{"formula": "Ga3AlP3As", "sg": "R3m", "xc": "PBEsol", "calculated minimum direct energy gap [eV]": 1.374}
{"formula": "As1 B1", "sg": "P63/mmc, hexagonal", "case": "isolated sheet, 3 monolayers", "xc": "LDA", "remark": "doubtful: the gap is so narrow that the bands may be crossed or inverted", "calculated minimum direct energy gap [eV]": 0.071, "expt.": "bulk As1 B1 (F-43m): smallest direct gap = 4.12 eV (298 K, ellipsometry)"}
{"formula": "orthorhombic tridymite (SiO2)", "sg": "C2221, orthorhombic", "xc": "HSE06@PBE", "calculated minimum direct energy gap [eV]": 7.447, "expt.": "SiO2 (P42/mnm): optical gap = 8.75 eV (single crystal, 290 K, optical absorption threshold)"}
{"formula": "cubic RuTe2 (001)", "case": "slab thickness = 6.5 Å", "xc": "PBE0@PBE", "calculated minimum direct energy gap [eV]": 1.622}